1. uranium silver antimonide (UAgSb₂) in P4/nmm: PBEsol elastic constant C13 60.62 GPa, elastic constant C33 111.4 GPa, elastic constant C44 48.68 GPa, largest spin moment on one atom 2.219 μB, Poisson's ratio (Hill average) 0.293, longitudinal speed of sound in a polycrystal 3.673 km/s
2. Ba5Sb2OSe in P4/mmm: PBEsol elastic constant C13 20.67 GPa, elastic constant C33 71.17 GPa, elastic constant C44 17.12 GPa, Poisson's ratio (Hill average) 0.262, longitudinal speed of sound in a polycrystal 3.546 km/s, transverse speed of sound in a polycrystal 2.014 km/s
3. magnesium tin telluride (Mg₂SnTe₄) in I-42m: BLYP+D3(BJ) elastic constant C13 27.93 GPa, elastic constant C33 44.67 GPa, elastic constant C44 18.28 GPa, Poisson's ratio (Hill average) 0.317, longitudinal speed of sound in a polycrystal 3.048 km/s, transverse speed of sound in a polycrystal 1.579 km/s
4. TiPt₂Al intermetallic in P4/mmm: HSE06 elastic constant C13 176.1 GPa, elastic constant C33 301.3 GPa, elastic constant C44 114.4 GPa, Poisson's ratio (Hill average) 0.317, longitudinal speed of sound in a polycrystal 5.005 km/s, transverse speed of sound in a polycrystal 2.590 km/s
5. NbPd₂Au intermetallic in R-3m, with the lattice vectors of VPd₂Au: PBEsol elastic constant C13 186.2 GPa, elastic constant C33 461.8 GPa, elastic constant C44 74.74 GPa, Poisson's ratio (Hill average) 0.380, longitudinal speed of sound in a polycrystal 5.066 km/s, transverse speed of sound in a polycrystal 2.233 km/s
6. Ba2SrBr6 in P-62m: vdW-DF3-opt2 elastic constant C13 23.95 GPa, elastic constant C33 46.45 GPa, elastic constant C44 19.19 GPa, Poisson's ratio (Hill average) 0.301, longitudinal speed of sound in a polycrystal 3.345 km/s, transverse speed of sound in a polycrystal 1.786 km/s
7. Mg₆Co₂Ag intermetallic in P-3m1: PBEsol elastic constant C13 29.98 GPa, elastic constant C33 127.4 GPa, elastic constant C44 24.56 GPa, largest spin moment on one atom 0.476 μB, Poisson's ratio (Hill average) 0.311, longitudinal speed of sound in a polycrystal 4.996 km/s
8. lanthanum thallium selenide (LaTlSe₂) in R-3m: PBEsol elastic constant C13 29.77 GPa, elastic constant C33 58.52 GPa, elastic constant C44 26.40 GPa, Poisson's ratio (Hill average) 0.279, longitudinal speed of sound in a polycrystal 3.183 km/s, transverse speed of sound in a polycrystal 1.762 km/s
9. potassium lutetium sulfide (KLuS₂) in P6₃/mmc: r2SCAN elastic constant C13 25.12 GPa, elastic constant C33 89.16 GPa, elastic constant C44 28.75 GPa, Poisson's ratio (Hill average) 0.234, longitudinal speed of sound in a polycrystal 4.501 km/s, transverse speed of sound in a polycrystal 2.654 km/s
10. IrC₆N₆H₃ in P-31m: PBEsol elastic constant C13 78.02 GPa, elastic constant C33 132.1 GPa, elastic constant C44 78.31 GPa, Poisson's ratio (Hill average) 0.301, longitudinal speed of sound in a polycrystal 5.696 km/s, transverse speed of sound in a polycrystal 3.038 km/s
11. Mn4Co3Fe in P4/mmm: r2SCAN (remark: doubtful) elastic constant C13 116.0 GPa, elastic constant C33 254.9 GPa, elastic constant C44 127.2 GPa, largest spin moment on one atom 3.243 μB, orbital moment of the most magnetic element 0.008 μB, Poisson's ratio (Hill average) 0.243
12. HfCdGa2 in P4/mmm: PBEsol elastic constant C13 72.05 GPa, elastic constant C33 189.1 GPa, elastic constant C44 48.69 GPa, Poisson's ratio (Hill average) 0.292, longitudinal speed of sound in a polycrystal 4.197 km/s, transverse speed of sound in a polycrystal 2.274 km/s
13. zirconium titanium sulfide (ZrTi₃S₈) in R-3m: HSE06+D3(BJ) elastic constant C13 13.87 GPa, elastic constant C33 57.34 GPa, elastic constant C44 6.27 GPa, Poisson's ratio (Hill average) 0.282
14. V4TiSSe9 in P3m1: rVV10 elastic constant C13 19.71 GPa, elastic constant C33 45.25 GPa, elastic constant C44 14.27 GPa, largest spin moment on one atom 0.873 μB, Poisson's ratio (Hill average) 0.238
15. lithium gallium sulfide (LiGaS₂) in I-42d: r2SCAN elastic constant C13 42.73 GPa, elastic constant C33 68.03 GPa, elastic constant C44 36.87 GPa, Poisson's ratio (Hill average) 0.290, longitudinal speed of sound in a polycrystal 5.253 km/s, transverse speed of sound in a polycrystal 2.854 km/s
16. Rb₂GeSe₂O₈ in R-3m: r2SCAN elastic constant C13 27.67 GPa, elastic constant C33 89.04 GPa, elastic constant C44 20.66 GPa, Poisson's ratio (Hill average) 0.283, longitudinal speed of sound in a polycrystal 4.265 km/s, transverse speed of sound in a polycrystal 2.345 km/s
17. magnesium cadmium beryllium sulfide (MgCdBe₂S₄) in P3m1: r2SCAN elastic constant C13 46.15 GPa, elastic constant C33 175.8 GPa, elastic constant C44 16.16 GPa, Poisson's ratio (Hill average) 0.340, longitudinal speed of sound in a polycrystal 5.869 km/s, transverse speed of sound in a polycrystal 2.887 km/s
18. LaFe2CoC in P4/mmm: r2SCAN elastic constant C13 89.23 GPa, elastic constant C33 191.8 GPa, elastic constant C44 3.18 GPa, largest spin moment on one atom 2.595 μB, Poisson's ratio (Hill average) 0.435
19. cadmium zinc sulfide (CdZnS₂) in P4/mmm, with the lattice vectors of CdZnSe₂: PBEsol elastic constant C13 37.59 GPa, elastic constant C33 61.38 GPa, elastic constant C44 36.35 GPa, Poisson's ratio (Hill average) 0.283, longitudinal speed of sound in a polycrystal 3.942 km/s, transverse speed of sound in a polycrystal 2.168 km/s
20. Mn4ZrFe5 in P4/mmm, at 6 GPa: r2SCAN elastic constant C13 8.35 GPa, elastic constant C33 63.70 GPa, elastic constant C44 112.0 GPa, largest spin moment on one atom 3.110 μB, Poisson's ratio (Hill average) -0.156, longitudinal speed of sound in a polycrystal 3.978 km/s
21. AgAlS2 in P42/m: PBEsol elastic constant C13 3.66 GPa, elastic constant C33 61.21 GPa, elastic constant C44 2.69 GPa, Poisson's ratio (Hill average) 0.254, longitudinal speed of sound in a polycrystal 2.353 km/s, transverse speed of sound in a polycrystal 1.352 km/s
22. magnesium titanium sulfide (Mg₂TiS₄) in P-3m1: r2SCAN elastic constant C13 38.71 GPa, elastic constant C33 125.2 GPa, elastic constant C44 18.83 GPa, Poisson's ratio (Hill average) 0.328, longitudinal speed of sound in a polycrystal 5.816 km/s, transverse speed of sound in a polycrystal 2.942 km/s
23. chromium aluminum carbide (Cr₂AlC) in R3m: HSE06 elastic constant C13 116.6 GPa, elastic constant C33 396.0 GPa, elastic constant C44 165.6 GPa, Poisson's ratio (Hill average) 0.204, longitudinal speed of sound in a polycrystal 8.810 km/s, transverse speed of sound in a polycrystal 5.371 km/s; vs experiment: Cr2AlC (211 MAX phase, P63/mmc): transverse speed of sound 4770 m/s; Cr2AlC (P63/mmc): Poisson's ratio 0.2, longitudinal speed of sound 7.215 km/s (polycrystal, ultrasonic speeds of sound)
24. sodium scandium silver chloride (NaScAg₂Cl₆) in R3: optPBE-vdW (remark: doubtful) elastic constant C13 20.09 GPa, elastic constant C33 29.37 GPa, elastic constant C44 10.84 GPa, Poisson's ratio (Hill average) 0.344, longitudinal speed of sound in a polycrystal 3.506 km/s, transverse speed of sound in a polycrystal 1.708 km/s
25. strontium magnesium sulfide (Sr₂MgS₃) in P-3m1: PBEsol elastic constant C13 39.63 GPa, elastic constant C33 103.6 GPa, elastic constant C44 41.63 GPa, Poisson's ratio (Hill average) 0.263, longitudinal speed of sound in a polycrystal 5.457 km/s, transverse speed of sound in a polycrystal 3.094 km/s
26. CrMg2AuN in P4/mmm: PBEsol (remark: not the ground state) elastic constant C13 59.25 GPa, elastic constant C33 291.2 GPa, elastic constant C44 77.10 GPa, largest spin moment on one atom 2.407 μB, Poisson's ratio (Hill average) 0.229, longitudinal speed of sound in a polycrystal 4.893 km/s
27. MnPd₃Ni₄ intermetallic in I4/mmm: PBEsol elastic constant C13 163.8 GPa, elastic constant C33 264.0 GPa, elastic constant C44 121.9 GPa, largest spin moment on one atom 3.458 μB, Poisson's ratio (Hill average) 0.307, longitudinal speed of sound in a polycrystal 5.545 km/s
28. molybdenum chromium aluminum carbide (MoCr₂AlC₂) in P6₃/mmc: r2SCAN elastic constant C13 79.92 GPa, elastic constant C33 300.8 GPa, elastic constant C44 109.0 GPa, largest spin moment on one atom 1.936 μB, Poisson's ratio (Hill average) 0.220, longitudinal speed of sound in a polycrystal 7.201 km/s
29. Sr₂AsCl in R-3m: HSE06 elastic constant C13 16.55 GPa, elastic constant C33 39.45 GPa, elastic constant C44 14.99 GPa, Poisson's ratio (Hill average) 0.254, longitudinal speed of sound in a polycrystal 3.734 km/s, transverse speed of sound in a polycrystal 2.144 km/s
30. Rb₂CaF₂I₂ in I4/mmm: r2SCAN elastic constant C13 6.39 GPa, elastic constant C33 26.35 GPa, elastic constant C44 9.09 GPa, Poisson's ratio (Hill average) 0.229, longitudinal speed of sound in a polycrystal 3.106 km/s, transverse speed of sound in a polycrystal 1.841 km/s
31. niobium boride (NbB₂) in P6/mmm, with the lattice vectors of WB₂: HSE06 elastic constant C13 274.4 GPa, elastic constant C33 468.5 GPa, elastic constant C44 257.6 GPa, Poisson's ratio (Hill average) 0.237, longitudinal speed of sound in a polycrystal 9.679 km/s, transverse speed of sound in a polycrystal 5.679 km/s
32. titanium chromium telluride (Ti₃CrTe₆) in R-3: r2SCAN elastic constant C13 25.12 GPa, elastic constant C33 64.40 GPa, elastic constant C44 27.94 GPa, largest spin moment on one atom 3.738 μB, Poisson's ratio (Hill average) 0.227, longitudinal speed of sound in a polycrystal 3.642 km/s